Calculations on LaGaO₃ [No. 167] (at the lattice parameters of LaAlO₃) with HSE06@PBE yield a calculated E_gap of 6.39 eV. Measurements on unstrained LaGaO3 (Pnma) find a band gap of 4.4 eV.
Calculations on delafossite CuLaO₂ [No. 166] with DFT (r2SCAN) yield an effective mass of electrons of 0.75 mₑ.
With DFT-PBEsol, we obtain for SrSn₃Te₄ [No. 221] (remark: doubtful) a ΔE_mix vs. Fm3̄m SnTe and Fm3̄m SrTe of 31.98 meV/atom.
Calculations on Ta₂RuCu [No. 139] with DFT-PBEsol yield a lattice parameter a of 3.975 Å, a lattice constant c of 7.574 Å, a crystallographic density D_x of 14.61 g/cm^3 and a mean nearest-neighbor separation of 2.745 Å.
With optB88-vdW, we obtain for hexagonal PtSn (at p = 6 GPa) a lowest ω_opt(Γ) (< 0 if imaginary) of 76.34 cm^-1.
With CHGNet 0.3.0 (machine-learned potential), we obtain for elpasolite K₂NaScF₆ an average volume per atom of 15.9 Å³/atom. In the lab, it shows a volume of 15.20 Å³/atom (diffraction).
With DFT-PBE, we obtain for Cu3Au-type Pt₃Sn (at p = 8 GPa) an average volume per atom of 16.3 Å³/atom. In experiments on Pt3Sn (Pm-3m) at ambient pressure, the volume is 16.00 Å³/atom (diffraction).
With DFT (LDA), we obtain for rocksalt BaS a double refraction (n_e − n_o) of 0.000.
Calculations on Ag [No. 229] with DFT-PBE yield an average volume per atom of 17.9 Å³/atom. Measurements on Ag (Fm-3m) find a volume of 17.06 Å³/atom (diffraction).
With DFT-PBEsol, we obtain for anti-CdI2-type Ta₂C (uniaxial [0001] strain of +3%, laterally clamped) an electron-phonon resistivity at 300 K of 16.7 μΩ cm. Measurements on unstrained Ta2C (P-3m1) find a resistivity of 49 μΩ cm (293 K).
Calculations on AgPdSn₂ [No. 164] with DFT (r2SCAN) yield a density of states within about 0.2 eV of the Fermi energy of 0.343 states/eV per atom, an average Fermi velocity of 10.16 10⁵ m/s, an isotropic shear modulus μ (Hill approximation) of 22.68 GPa, a Hill-averaged Young's modulus of 62.52 GPa, a C11 of 104.5 GPa and a C12 of 85.03 GPa.
With DFT-PBE, we obtain for CsCl-type RuSi [No. 221] (remark: doubtful) a density of states within about 0.2 eV of the Fermi energy of 0.140 states/eV per atom.
Calculations on ordered Li₂Se₀.₂₅S₀.₇₅ [No. 221] with DFT-PBEsol yield an ε_s of 7.6.
With DFT-PBEsol, we obtain for zincblende BN (+1.5% (001) biaxial strain) a strain energy of 7.114 meV/atom and a ⟨σ_∥⟩ (tension positive) of 12.65 GPa.
With DFT-PBEsol, we obtain for Ga₂AsN [No. 115] a speed of sound (shear waves, polycrystal) of 2.932 km s⁻¹ and a Θ_D (elastic) of 383.5 K.
Calculations on SrMg₂N₂ [No. 164] (+0.8% (0001) biaxial strain) with DFT-PBEsol yield an effective mass of electrons of 0.19 mₑ.
With MEAM (force field), we obtain for 2H-AlN (at p = 4.5 GPa) an average volume per atom of 10.3 Å³/atom. As measured, AlN (P63mc) at ambient pressure has a volume of 10.43 Å³/atom (diffraction).
With DFT-PBE, we obtain for Mo₃Ir [No. 223] (at the lattice parameters of Nb₃Ir) a calculated E_gap of 0.00 eV. When unstrained Mo3Ir (Pm-3n) is measured, the band gap is 0 eV (a metal, no gap).
With Stillinger-Weber (force field), we obtain for ordered Cd₀.₅Zn₀.₅S [No. 115] an average volume per atom of 22.2 Å³/atom.
With DFT-PBEsol, we obtain for CsCl-type PdCa a λ_ep of 0.142 and a mean free path l_e of conduction electrons at 300 K of 21.29 nm.
Calculations on wurtzite CdTe [P63mc] with DFT-PBEsol yield an effective mass of electrons of 0.06 mₑ. Measurements on CdTe (F-43m) find an electron mass of 0.096 m_e (298 K, density-of-states).
With PBE+D2, we obtain for AgAl4 [I4/m] (on the lattice of CuAl4) a calculated E_gap of 0.00 eV.
With PET-MAD-S 1.6 (machine-learned potential), we obtain for zincblende BeS [No. 216] an average lattice thermal conductivity at 300 K of 162.9 W m-1 K-1 and a mean κ_lat of the monoisotopic crystal at T = 300 K of 177.0 W m-1 K-1.
Calculations on NaLi₂Sb [No. 225] (at p = 2.5 GPa) with DFT-PBEsol yield a calculated lowest direct bandgap of 2.124 eV.
Calculations on ordered Zr₀.₅Ti₀.₅N [No. 123] with DFT-PBEsol yield an aggregate compressional wave velocity V_P of 8.846 km s⁻¹, a speed of sound (shear waves, polycrystal) of 5.163 km s⁻¹ and a Θ_D (elastic) of 773.5 K.
Calculations on NiSi3P4 [I-42m] with DFT (r2SCAN) yield an average volume per atom of 17.3 Å³/atom. Experiment gives it a volume of 17.22 Å³/atom (diffraction).
With RPBE, we obtain for AuGa2 [Fm-3m] (on the lattice of PtGa2) a bulk modulus of 106 GPa.
With PET-OMAD-S (machine-learned potential), we obtain for SrAl2Si2 [P-3m1] an enthalpy of formation of -0.30 eV/atom.
Calculations on IrAl₃ [No. 194] (-4.5% biaxial strain in (0001), no Poisson relaxation) with r²SCAN+SOC yield a density of states within about 0.2 eV of the Fermi energy of 0.202 states/eV per atom, a strain energy of 101.8 meV/atom and a ⟨σ_∥⟩ (tension positive) of -26.58 GPa.
With DFT-PBEsol, we obtain for Mg2Si [Fm-3m] (-2.4% biaxial strain in the (001) plane, other dimensions held) a strain energy of 12.38 meV/atom and a ⟨σ_∥⟩ (tension positive) of -3.859 GPa.
Calculations on Ga₂BAs₂Sb [No. 119] with DFT-PBEsol yield an isotropic shear modulus μ (Hill approximation) of 42.32 GPa, a Hill-averaged Young's modulus of 107.0 GPa, a C11 of 130.7 GPa, a C12 of 41.06 GPa, a C13 of 52.41 GPa and a C33 of 128.3 GPa.
With DFT-PBE, we obtain for AlB₂N₂P [No. 119] a directionally averaged hole effective mass (harmonic mean) of 0.399 mₑ.